Simulation summary

We ran r2SCAN meta-GGA on a (001)-oriented scheelite-type VYO4 surface (t_film = 8.3 Å) and found that its ionization energy is 7.6 eV.

When a (100)-oriented GaIn3Te4 surface (space group No. 121) (t_film = 8.3 Å) is calculated with DFT-LDA, the ionization energy is 5.1 eV.

When the (100) surface of Sc5GaN6 (space group C2/m) (13.5 Å film) is calculated with DFT (PBE), the ionization energy is 3.5 eV.

We ran r2SCAN meta-GGA on the (010) surface of YScO3 (space group P21/m) (3.7 Å film) and found that its ionization energy is 5.5 eV.

We ran DFT-LDA on a (11-20)-oriented ZnK4P2 surface (space group No. 166) (t_film = 11.3 Å) and found that its ionization energy is 2.9 eV.

We ran PBE0@PBE on a two-dimensional crystal of W2S3Te (space group No. 31) (2 monolayers) (remark: doubtful) and found that its ionization energy is 6.3 eV.

We ran HSEsol on a two-dimensional crystal of SnNiBr6 (space group No. 146) (2 monolayers) and found that its ionization energy is 7.7 eV.

We ran revPBE on a sheet of MgGeBr6 and found that its ionization energy is 7.0 eV.

We ran PBE+D3(BJ) on a sheet of GaSe and found that its ionization energy is 5.8 eV.

When the (0001) surface of InGaO3 (space group R-3) (19.1 Å film) is calculated with DFT (PBE), the ionization energy is 6.2 eV.

We ran HSE06@PBE on the (110) surface of zinc-blende CdTe (space group F-43m) (9.1 Å film) and found that its ionization energy is 5.7 eV. In experiments on it, the ionisation energy is 5.78 eV ((110) face, photothreshold).

When a two-dimensional crystal of Sb2Se3 (space group No. 62) (1L nanosheet) is calculated with PBE0@PBE, the ionization energy is 5.8 eV. Experiment gives Sb2Se3 (orthorhombic, Pbnm setting, Pnma) an ionisation energy of 5.13 eV ((100) face, XPS valence band edge and secondary electron cut-off).